Simulation summary

According to LDA, TiCo2Bi [Fm-3m] (on the lattice of TiCo2Sn) has a density of states within about 0.2 eV of the Fermi level of 1.223 states/eV per atom, a mean Fermi velocity of 1.675 10⁵ m/s and a largest spin moment on one atom of 0.000 μB.

At the LDA (VWN) level, Zn$_{2}$SeTe [No. 160] shows a calculated smallest direct gap of 0.389 eV. When ZnSe0.5Te0.5 (alloy, F-43m) is measured, the band gap is 2.3 eV.

At the PBE level, TiSb [No. 225] shows a volume of 21.9 Å³ per atom. Experimentally, TiSb (P63/mmc) has a volume of 22.91 Å³/atom (diffraction).

At the PBEsol level, Al$_{3}$Ga$_{3}$In$_{2}$N$_{8}$ [No. 6] ((001) in-plane biaxial strain of -2%) shows a mean electron mass of 0.19 electron masses.

At the SevenNet-l3i5+D3(BJ) (machine-learned potential) level, SnZnO$_{3}$ [No. 160] shows a shear modulus (Hill average) of 35.09 GPa, a Young's modulus (Hill average) of 97.72 GPa, an elastic constant C11 of 217.9 GPa, an elastic constant C12 of 154.9 GPa, an elastic constant C13 of 127.8 GPa and an elastic constant C33 of 155.2 GPa.

According to HSE06@PBE, KO$_{4}$Cl [No. 216] (under 3 GPa) has a calculated smallest direct gap of 7.294 eV. In the lab, KO4Cl (Pnma) at ambient pressure shows a band gap of 6.0 eV (approximate value).

At the HSE06 level, Cd$_{2}$PbSe$_{3}$ [No. 164] shows a calculated smallest direct gap of 1.513 eV.

At the PBEsol level, Ti$_{2}$N [No. 136] (at the lattice parameters of Zr$_{2}$N) shows a density of states within about 0.2 eV of the Fermi level of 0.654 states/eV per atom.

At the r2SCAN level, Sr6N2BiSb [Fm-3m] shows a calculated smallest direct gap of 0.559 eV.

According to PET-OMat-S (machine-learned potential), Al$_{2}$Ti$_{8}$C$_{3}$N$_{3}$ [No. 156] has a volume of 11.8 Å³ per atom.

At the rev-vdW-DF2 level, HfPdSe4 [P2/m] (+3% biaxial strain in the (100) plane) (remark: doubtful) shows a density of states within about 0.2 eV of the Fermi level of 0.266 states/eV per atom.

At the GFN1-xTB (tight binding) level, Ga3PAs2 [P63mc] (+1.6% biaxial strain in the (10-10) plane, other dimensions held) shows an energy relative to the unstrained cell of 5.285 meV/atom and a mean in-plane stress, positive in tension of 2.176 GPa.